PET-MAD-S 1.6 (machine-learned potential) predicts that LaZnHfAs₃ (P2₁/m) (ε = +2.4% along [001], all other strain components zero) has an E(ε) − E(0) of 4.621 meV atom⁻¹ and a uniaxial tensile stress (negative in compression) of 2.555 GPa. HSE06 gives FeAu₂In (Pmmm) (+1.5% uniaxial strain parallel to [100]) a calculated VBM–CBM gap of 0.00 eV. EAM (force field) gives Mo4Al3 (Fmmm) (remark: doubtful: it relaxed to a cell whose proportions differ from the given one's by over 8%) a bulk elastic modulus of 107 GPa. optB88-vdW predicts that YBi₃Mo₄N₁₂ (C2) has a calculated minimum direct band gap of 1.203 eV. vdW-DF-cx predicts that Hf4MoSe8Te2 (P3m1) (remark: doubtful: it includes the strain energy of another functional's geometry) has an enthalpy of formation of -1.04 eV per atom. LDA predicts that Ta₂VSnSe₈ (P3m1) (-1% uniaxial strain parallel to [112̄0]) has a net magnetic moment μ of 0.09 μB per atom. PBEsol predicts that Co3B (I-42m) has a net magnetic moment μ of 0.81 μB per atom. Experimentally, Co3B (Pnma) has a saturation moment per atom of 0.84 μB (printed per 3d atom). MACE-MPA-0 (machine-learned potential) predicts that mitrofanovite Pt3Te4 (R-3m) (at 1 GPa) has a mean atomic volume of 24.5 Å^3/atom. Experimentally, Pt3Te4 (R-3m) at ambient pressure has a volume of 23.21 Å³/atom (diffraction). SevenNet-0+D3(BJ) (machine-learned potential) gives RbPbCl3 (R-3) (+1.6% biaxial strain in the (11-20) plane, other dimensions held) an E(ε) − E(0) of 1.560 meV atom⁻¹ and an average in-plane normal stress (+ tensile, − compressive) of 0.443 GPa. OFR2 predicts that Ru₂Al₃ (I4/mmm) (under biaxial strain of -0.5% in the (001) plane) has an electronic DOS in a window of about ±0.2 eV centered on the Fermi energy of 0.262 states/eV per atom, an E(ε) − E(0) of 0.904 meV atom⁻¹ and an average in-plane normal stress (+ tensile, − compressive) of -1.950 GPa. LDA gives BaAl₄ (I4/mmm) (+1.5% biaxial (001) strain at constant perpendicular cell length) a calculated VBM–CBM gap of 0.00 eV. r²SCAN predicts that Zr₂TiCo₃Cu₆ (Fmmm) has an a-axis length of 5.018 Å, a length of lattice vector b of 8.222 Å, a unit-cell parameter c of 15.06 Å, a D_calc of 8.428 g/cm3 and an average nearest-neighbour interatomic distance of 2.459 Å. DD-PBE0 predicts that CaTiAs₂O₈ (C2/m) has a calculated minimum direct band gap of 4.678 eV and an optical transition energy (median) of 11.29 eV. r²SCAN predicts that BaTaAs₂ (P6₃/mmc) has an enthalpy of formation of -0.81 eV per atom. LDA gives fcc Ar an effective mass of electrons of 0.56 m0. Measurements on Ar (Fm-3m) find an electron mass of 0.45 m_e (solid, from Wannier series of CH3I impurity, impurity exciton spectra). r²SCAN+rVV10 gives Au₂Pt₇ (P3̄1m) an enthalpy of formation of 0.04 eV per atom. r²SCAN+D3(BJ) predicts that TeCl₄ (I4₁/amd) has a mean atomic volume of 29.3 Å^3/atom. In the lab, TeCl4 (C2/c) shows a volume of 29.59 Å³/atom (173 K, diffraction). r²SCAN gives WAlO₄ (P2₁/c) an electronic DOS in a window of about ±0.4 eV centered on the Fermi energy of 0.461 states/eV per atom. SevenNet-0 (machine-learned potential) gives Sc₃In₂N₅ (Immm) an enthalpy of formation of -1.08 eV per atom. PBEsol+DMFT predicts that ZnCoS₂ (P4̄m2) (constrained to the ZnCoSe₂ lattice) has a maximum long-time d-shell magnetic moment in the paramagnetic phase of 2.819 μB and a max. d-shell μ_inst of 2.857 μB. HSE06+D3(BJ) predicts that HfPt₂Se₃Te₃ (P31m) (remark: doubtful: it includes the strain energy of another functional's geometry) has an enthalpy of formation of -0.60 eV per atom. r²SCAN predicts that RuNiCu₃Al₅ (P4mm) (remark: doubtful) has an isotropic shear modulus μ (Hill approximation) of 86.24 GPa, a Young's modulus (Voigt–Reuss–Hill average) of 218.7 GPa, a single-crystal elastic constant C11 of 232.4 GPa, a single-crystal elastic constant C33 of 227.6 GPa, a ν (Hill average) of 0.268 and a longitudinal sound speed in the polycrystalline material of 6.570 km/s. MACE-MPA-0 (machine-learned potential) gives Ti6Co5Cu (Immm) (remark: without LO-TO splitting) a highest Γ-point phonon frequency of 290 1/cm. r²SCAN+D3(BJ) gives C₂N₂Te₂ (P2₁2₁2₁) (at p = 2 GPa) a mean atomic volume of 20.9 Å^3/atom.